Calculated properties

Boltzmann equation in the hybrid HSE06+D3 run on SiNCl [Pca21, no. 29], temperature: 300 finished: mean phonon thermal conductivity at 300 K from Boltzmann transport with the HSE06 hybrid functional = 13.64 W m-1 K-1, HSE06-BTE phonon thermal conductivity at 300 K, minimised over all directions = 1.15 W m-1 K-1, anisotropy factor κ_lat(max)/κ_lat(min) at T = 300 K from the BTE with the HSE06 hybrid functional = 19.25, phonon ⟨Γ/ω⟩ at 300 K (HSE06, BTE) = 0.82 %, relative coherence contribution to the lattice thermal conductivity at 300 K (BTE, HSE06) = 1.59 %
Boltzmann equation in the hybrid HSE06 run on Al4Ga2O9 [C2/m, no. 12], temperature: 300 finished: mean phonon thermal conductivity at 300 K from Boltzmann transport with the HSE06 hybrid functional = 19.61 W m-1 K-1, smallest eigenvalue of the HSE06 κl tensor at 300 K = 17.07 W m-1 K-1, anisotropy factor κ_lat(max)/κ_lat(min) at T = 300 K from the BTE with the HSE06 hybrid functional = 1.25, phonon ⟨Γ/ω⟩ at 300 K (HSE06, BTE) = 0.89 %, relative coherence contribution to the lattice thermal conductivity at 300 K (BTE, HSE06) = 3.71 %
Boltzmann equation in the hybrid HSE06 run on GaGe2Sb [I-42d, no. 122], temperature: 300 (remark: k-mesh untested) finished: mean phonon thermal conductivity at 300 K from Boltzmann transport with the HSE06 hybrid functional = 22.16 W m-1 K-1, HSE06-BTE phonon thermal conductivity at 300 K, minimised over all directions = 20.81 W m-1 K-1, anisotropy factor κ_lat(max)/κ_lat(min) at T = 300 K from the BTE with the HSE06 hybrid functional = 1.10
Boltzmann equation in the hybrid HSE06+D3 run on 2H-GaS, temperature: 300 finished: mean phonon thermal conductivity at 300 K from Boltzmann transport with the HSE06 hybrid functional = 27.17 W m-1 K-1, HSE06-BTE phonon thermal conductivity at 300 K, minimised over all directions = 3.64 W m-1 K-1, anisotropy factor κ_lat(max)/κ_lat(min) at T = 300 K from the BTE with the HSE06 hybrid functional = 10.71, phonon ⟨Γ/ω⟩ at 300 K (HSE06, BTE) = 0.48 %, relative coherence contribution to the lattice thermal conductivity at 300 K (BTE, HSE06) = 0.16 %; vs experimental value: thermal conductivity 10 W/(m K) (single crystal, in the basal plane, 295 K, steady-state heat flow)
Boltzmann equation in the hybrid HSE06 run on MgS [F-43m, no. 216], temperature: 300 finished: mean phonon thermal conductivity at 300 K from Boltzmann transport with the HSE06 hybrid functional = 42.28 W m-1 K-1, HSE06-BTE phonon thermal conductivity at 300 K, minimised over all directions = 42.28 W m-1 K-1, anisotropy factor κ_lat(max)/κ_lat(min) at T = 300 K from the BTE with the HSE06 hybrid functional = 1.00, phonon ⟨Γ/ω⟩ at 300 K (HSE06, BTE) = 0.65 %
Boltzmann equation in the hybrid HSE06 run on SnHf3O8 [P2, no. 3], temperature: 300 finished: mean phonon thermal conductivity at 300 K from Boltzmann transport with the HSE06 hybrid functional = 12.17 W m-1 K-1, HSE06-BTE phonon thermal conductivity at 300 K, minimised over all directions = 9.16 W m-1 K-1, anisotropy factor κ_lat(max)/κ_lat(min) at T = 300 K from the BTE with the HSE06 hybrid functional = 1.52, phonon ⟨Γ/ω⟩ at 300 K (HSE06, BTE) = 1.30 %, relative coherence contribution to the lattice thermal conductivity at 300 K (BTE, HSE06) = 3.00 %
Boltzmann equation in the hybrid HSE06 run on α-Zn3P2O8, temperature: 300 finished: mean phonon thermal conductivity at 300 K from Boltzmann transport with the HSE06 hybrid functional = 3.35 W m-1 K-1, HSE06-BTE phonon thermal conductivity at 300 K, minimised over all directions = 2.56 W m-1 K-1, anisotropy factor κ_lat(max)/κ_lat(min) at T = 300 K from the BTE with the HSE06 hybrid functional = 1.49, phonon ⟨Γ/ω⟩ at 300 K (HSE06, BTE) = 2.45 %, relative coherence contribution to the lattice thermal conductivity at 300 K (BTE, HSE06) = 8.27 %
Boltzmann equation in the hybrid HSE06+D3 run on ZrHfS6 [Pm, no. 6], temperature: 300 finished: mean phonon thermal conductivity at 300 K from Boltzmann transport with the HSE06 hybrid functional = 12.84 W m-1 K-1, HSE06-BTE phonon thermal conductivity at 300 K, minimised over all directions = 2.24 W m-1 K-1, anisotropy factor κ_lat(max)/κ_lat(min) at T = 300 K from the BTE with the HSE06 hybrid functional = 10.54, phonon ⟨Γ/ω⟩ at 300 K (HSE06, BTE) = 0.93 %, relative coherence contribution to the lattice thermal conductivity at 300 K (BTE, HSE06) = 0.74 %
Boltzmann equation in the hybrid HSE06 run on InMg2PN4 [Pmn21, no. 31], temperature: 300 finished: mean phonon thermal conductivity at 300 K from Boltzmann transport with the HSE06 hybrid functional = 31.61 W m-1 K-1, HSE06-BTE phonon thermal conductivity at 300 K, minimised over all directions = 25.75 W m-1 K-1, anisotropy factor κ_lat(max)/κ_lat(min) at T = 300 K from the BTE with the HSE06 hybrid functional = 1.35, phonon ⟨Γ/ω⟩ at 300 K (HSE06, BTE) = 0.58 %, relative coherence contribution to the lattice thermal conductivity at 300 K (BTE, HSE06) = 0.56 %
Boltzmann equation in the hybrid HSE06 run on PbCa2SiN4 [I-42m, no. 121], temperature: 300 finished: mean phonon thermal conductivity at 300 K from Boltzmann transport with the HSE06 hybrid functional = 16.46 W m-1 K-1, HSE06-BTE phonon thermal conductivity at 300 K, minimised over all directions = 10.28 W m-1 K-1, anisotropy factor κ_lat(max)/κ_lat(min) at T = 300 K from the BTE with the HSE06 hybrid functional = 1.90, phonon ⟨Γ/ω⟩ at 300 K (HSE06, BTE) = 1.07 %
Boltzmann equation in the hybrid HSE06 run on MgHgS2 [P-4m2], temperature: 300 finished: mean phonon thermal conductivity at 300 K from Boltzmann transport with the HSE06 hybrid functional = 3.49 W m-1 K-1, HSE06-BTE phonon thermal conductivity at 300 K, minimised over all directions = 2.25 W m-1 K-1, anisotropy factor κ_lat(max)/κ_lat(min) at T = 300 K from the BTE with the HSE06 hybrid functional = 1.83, phonon ⟨Γ/ω⟩ at 300 K (HSE06, BTE) = 3.16 %, relative coherence contribution to the lattice thermal conductivity at 300 K (BTE, HSE06) = 2.75 %
Boltzmann equation in the hybrid HSE06 run on B6O [R-3m], temperature: 300, grain: 1 finished: mean phonon thermal conductivity at 300 K from Boltzmann transport with the HSE06 hybrid functional = 270.32 W m-1 K-1, HSE06-BTE phonon thermal conductivity at 300 K, minimised over all directions = 217.85 W m-1 K-1, anisotropy factor κ_lat(max)/κ_lat(min) at T = 300 K from the BTE with the HSE06 hybrid functional = 1.36, phonon ⟨Γ/ω⟩ at 300 K (HSE06, BTE) = 0.11 %, relative coherence contribution to the lattice thermal conductivity at 300 K (BTE, HSE06) = 0.21 %, average lattice thermal conductivity at 300 K for a grain size of 1 nm (BTE, HSE06) = 2.38 W m-1 K-1
Boltzmann equation in the hybrid HSE06 run on chalcopyrite BeSiAs2, temperature: 300 finished: mean phonon thermal conductivity at 300 K from Boltzmann transport with the HSE06 hybrid functional = 138.60 W m-1 K-1, HSE06-BTE phonon thermal conductivity at 300 K, minimised over all directions = 137.73 W m-1 K-1, anisotropy factor κ_lat(max)/κ_lat(min) at T = 300 K from the BTE with the HSE06 hybrid functional = 1.02, phonon ⟨Γ/ω⟩ at 300 K (HSE06, BTE) = 0.19 %, relative coherence contribution to the lattice thermal conductivity at 300 K (BTE, HSE06) = 0.34 %
Boltzmann equation in the hybrid HSE06 run on Cu2ZnSiSeS3 [Cm], temperature: 300 finished: mean phonon thermal conductivity at 300 K from Boltzmann transport with the HSE06 hybrid functional = 5.83 W m-1 K-1, HSE06-BTE phonon thermal conductivity at 300 K, minimised over all directions = 5.49 W m-1 K-1, anisotropy factor κ_lat(max)/κ_lat(min) at T = 300 K from the BTE with the HSE06 hybrid functional = 1.15, phonon ⟨Γ/ω⟩ at 300 K (HSE06, BTE) = 2.68 %, relative coherence contribution to the lattice thermal conductivity at 300 K (BTE, HSE06) = 1.94 %
Boltzmann equation in the hybrid HSE06 run on BaMg2(PO4)2 [R-3], temperature: 300 finished: mean phonon thermal conductivity at 300 K from Boltzmann transport with the HSE06 hybrid functional = 3.50 W m-1 K-1, HSE06-BTE phonon thermal conductivity at 300 K, minimised over all directions = 1.74 W m-1 K-1, anisotropy factor κ_lat(max)/κ_lat(min) at T = 300 K from the BTE with the HSE06 hybrid functional = 2.52, phonon ⟨Γ/ω⟩ at 300 K (HSE06, BTE) = 2.21 %, relative coherence contribution to the lattice thermal conductivity at 300 K (BTE, HSE06) = 9.59 %
Boltzmann equation in the hybrid HSE06 run on chalcopyrite GaCuS2 [I-42d, no. 122], temperature: 300 finished: mean phonon thermal conductivity at 300 K from Boltzmann transport with the HSE06 hybrid functional = 9.41 W m-1 K-1, HSE06-BTE phonon thermal conductivity at 300 K, minimised over all directions = 9.05 W m-1 K-1, anisotropy factor κ_lat(max)/κ_lat(min) at T = 300 K from the BTE with the HSE06 hybrid functional = 1.12, phonon ⟨Γ/ω⟩ at 300 K (HSE06, BTE) = 3.25 %; vs experimental value: thermal conductivity 9.3 W/(m K) (295 K)
Boltzmann equation in the hybrid HSE06 run on monoclinic WZnSr2O6, temperature: 300 finished: mean phonon thermal conductivity at 300 K from Boltzmann transport with the HSE06 hybrid functional = 2.68 W m-1 K-1, HSE06-BTE phonon thermal conductivity at 300 K, minimised over all directions = 2.46 W m-1 K-1, anisotropy factor κ_lat(max)/κ_lat(min) at T = 300 K from the BTE with the HSE06 hybrid functional = 1.17, phonon ⟨Γ/ω⟩ at 300 K (HSE06, BTE) = 3.61 %, relative coherence contribution to the lattice thermal conductivity at 300 K (BTE, HSE06) = 19.17 %
Boltzmann equation in the hybrid HSE06 run on V2HfO6 [Pmn21, no. 31], temperature: 300 (remark: without scattering by spins, k-mesh untested) finished: mean phonon thermal conductivity at 300 K from Boltzmann transport with the HSE06 hybrid functional = 4.71 W m-1 K-1, HSE06-BTE phonon thermal conductivity at 300 K, minimised over all directions = 4.60 W m-1 K-1, anisotropy factor κ_lat(max)/κ_lat(min) at T = 300 K from the BTE with the HSE06 hybrid functional = 1.06
Boltzmann equation in the hybrid HSE06 run on FeMnYO5 [Pbam, no. 55], temperature: 300 (remark: without scattering by spins) finished: mean phonon thermal conductivity at 300 K from Boltzmann transport with the HSE06 hybrid functional = 8.71 W m-1 K-1, HSE06-BTE phonon thermal conductivity at 300 K, minimised over all directions = 6.12 W m-1 K-1, anisotropy factor κ_lat(max)/κ_lat(min) at T = 300 K from the BTE with the HSE06 hybrid functional = 1.73
Boltzmann equation in the hybrid HSE06 run on HgY2O4 [P-3m1, no. 164], temperature: 300 finished: mean phonon thermal conductivity at 300 K from Boltzmann transport with the HSE06 hybrid functional = 5.76 W m-1 K-1, HSE06-BTE phonon thermal conductivity at 300 K, minimised over all directions = 5.64 W m-1 K-1, anisotropy factor κ_lat(max)/κ_lat(min) at T = 300 K from the BTE with the HSE06 hybrid functional = 1.06, phonon ⟨Γ/ω⟩ at 300 K (HSE06, BTE) = 2.42 %, relative coherence contribution to the lattice thermal conductivity at 300 K (BTE, HSE06) = 2.97 %
Boltzmann equation in the hybrid HSE06+D3 run on InHg2AgTe4 [I-42m, no. 121], temperature: 300 finished: mean phonon thermal conductivity at 300 K from Boltzmann transport with the HSE06 hybrid functional = 0.933 W m-1 K-1, HSE06-BTE phonon thermal conductivity at 300 K, minimised over all directions = 0.80 W m-1 K-1, anisotropy factor κ_lat(max)/κ_lat(min) at T = 300 K from the BTE with the HSE06 hybrid functional = 1.26, phonon ⟨Γ/ω⟩ at 300 K (HSE06, BTE) = 4.07 %, relative coherence contribution to the lattice thermal conductivity at 300 K (BTE, HSE06) = 8.68 %
Boltzmann equation in the hybrid HSE06 run on LaGeSbO6 [P312], temperature: 300 finished: mean phonon thermal conductivity at 300 K from Boltzmann transport with the HSE06 hybrid functional = 9.37 W m-1 K-1, HSE06-BTE phonon thermal conductivity at 300 K, minimised over all directions = 7.64 W m-1 K-1, anisotropy factor κ_lat(max)/κ_lat(min) at T = 300 K from the BTE with the HSE06 hybrid functional = 1.34, phonon ⟨Γ/ω⟩ at 300 K (HSE06, BTE) = 1.13 %, relative coherence contribution to the lattice thermal conductivity at 300 K (BTE, HSE06) = 2.25 %
Boltzmann equation in the hybrid HSE06 run on Ni2V4O9 [Cc], temperature: 300 (remark: without scattering by spins) finished: mean phonon thermal conductivity at 300 K from Boltzmann transport with the HSE06 hybrid functional = 8.53 W m-1 K-1, HSE06-BTE phonon thermal conductivity at 300 K, minimised over all directions = 7.20 W m-1 K-1, anisotropy factor κ_lat(max)/κ_lat(min) at T = 300 K from the BTE with the HSE06 hybrid functional = 1.34
Boltzmann equation in the hybrid HSE06 run on SnNa8O6 [P63cm, no. 185], temperature: 300 finished: mean phonon thermal conductivity at 300 K from Boltzmann transport with the HSE06 hybrid functional = 2.89 W m-1 K-1, HSE06-BTE phonon thermal conductivity at 300 K, minimised over all directions = 2.78 W m-1 K-1, anisotropy factor κ_lat(max)/κ_lat(min) at T = 300 K from the BTE with the HSE06 hybrid functional = 1.06, phonon ⟨Γ/ω⟩ at 300 K (HSE06, BTE) = 4.11 %, relative coherence contribution to the lattice thermal conductivity at 300 K (BTE, HSE06) = 17.62 %
Boltzmann equation in the hybrid HSE06 run on Al2SiSe [I-42d, no. 122], temperature: 300 finished: mean phonon thermal conductivity at 300 K from Boltzmann transport with the HSE06 hybrid functional = 17.74 W m-1 K-1, HSE06-BTE phonon thermal conductivity at 300 K, minimised over all directions = 17.15 W m-1 K-1, anisotropy factor κ_lat(max)/κ_lat(min) at T = 300 K from the BTE with the HSE06 hybrid functional = 1.05, phonon ⟨Γ/ω⟩ at 300 K (HSE06, BTE) = 0.81 %, relative coherence contribution to the lattice thermal conductivity at 300 K (BTE, HSE06) = 0.80 %
Boltzmann equation in the hybrid HSE06 run on GaCdSbTe [R3m, no. 160], temperature: 300 finished: mean phonon thermal conductivity at 300 K from Boltzmann transport with the HSE06 hybrid functional = 8.01 W m-1 K-1, HSE06-BTE phonon thermal conductivity at 300 K, minimised over all directions = 6.73 W m-1 K-1, anisotropy factor κ_lat(max)/κ_lat(min) at T = 300 K from the BTE with the HSE06 hybrid functional = 1.28, phonon ⟨Γ/ω⟩ at 300 K (HSE06, BTE) = 0.97 %
Boltzmann equation in the hybrid HSE06 run on CdYCsSe3 [Cmcm, no. 63], temperature: 300 finished: mean phonon thermal conductivity at 300 K from Boltzmann transport with the HSE06 hybrid functional = 0.88 W m-1 K-1, HSE06-BTE phonon thermal conductivity at 300 K, minimised over all directions = 0.32 W m-1 K-1, anisotropy factor κ_lat(max)/κ_lat(min) at T = 300 K from the BTE with the HSE06 hybrid functional = 4.51, phonon ⟨Γ/ω⟩ at 300 K (HSE06, BTE) = 3.77 %, relative coherence contribution to the lattice thermal conductivity at 300 K (BTE, HSE06) = 11.04 %
Boltzmann equation in the hybrid HSE06 run on MoTbO4F [P21/c, no. 14], temperature: 300 finished: mean phonon thermal conductivity at 300 K from Boltzmann transport with the HSE06 hybrid functional = 2.37 W m-1 K-1, HSE06-BTE phonon thermal conductivity at 300 K, minimised over all directions = 2.17 W m-1 K-1, anisotropy factor κ_lat(max)/κ_lat(min) at T = 300 K from the BTE with the HSE06 hybrid functional = 1.23, phonon ⟨Γ/ω⟩ at 300 K (HSE06, BTE) = 2.93 %, relative coherence contribution to the lattice thermal conductivity at 300 K (BTE, HSE06) = 14.60 %
Boltzmann equation in the hybrid HSE06 run on VHfO4 [C2/m, no. 12], temperature: 300 (remark: without scattering by spins) finished: mean phonon thermal conductivity at 300 K from Boltzmann transport with the HSE06 hybrid functional = 7.84 W m-1 K-1, HSE06-BTE phonon thermal conductivity at 300 K, minimised over all directions = 5.48 W m-1 K-1, anisotropy factor κ_lat(max)/κ_lat(min) at T = 300 K from the BTE with the HSE06 hybrid functional = 1.90
Boltzmann equation in the hybrid HSE06 run on VCu3Te3Se [R3m, no. 160], temperature: 300 finished: mean phonon thermal conductivity at 300 K from Boltzmann transport with the HSE06 hybrid functional = 4.55 W m-1 K-1, HSE06-BTE phonon thermal conductivity at 300 K, minimised over all directions = 4.43 W m-1 K-1, anisotropy factor κ_lat(max)/κ_lat(min) at T = 300 K from the BTE with the HSE06 hybrid functional = 1.08, phonon ⟨Γ/ω⟩ at 300 K (HSE06, BTE) = 1.36 %
Boltzmann equation in the hybrid HSE06 run on Ga2Cu2Se3S [C2, no. 5], temperature: 300 finished: mean phonon thermal conductivity at 300 K from Boltzmann transport with the HSE06 hybrid functional = 5.99 W m-1 K-1, HSE06-BTE phonon thermal conductivity at 300 K, minimised over all directions = 5.68 W m-1 K-1, anisotropy factor κ_lat(max)/κ_lat(min) at T = 300 K from the BTE with the HSE06 hybrid functional = 1.14, phonon ⟨Γ/ω⟩ at 300 K (HSE06, BTE) = 2.20 %, relative coherence contribution to the lattice thermal conductivity at 300 K (BTE, HSE06) = 2.00 %
Boltzmann equation in the hybrid HSE06 run on hexagonal Li2O2 [P63/mmc, no. 194], temperature: 300 finished: mean phonon thermal conductivity at 300 K from Boltzmann transport with the HSE06 hybrid functional = 4.97 W m-1 K-1, HSE06-BTE phonon thermal conductivity at 300 K, minimised over all directions = 4.41 W m-1 K-1, anisotropy factor κ_lat(max)/κ_lat(min) at T = 300 K from the BTE with the HSE06 hybrid functional = 1.19, phonon ⟨Γ/ω⟩ at 300 K (HSE06, BTE) = 5.30 %, relative coherence contribution to the lattice thermal conductivity at 300 K (BTE, HSE06) = 13.00 %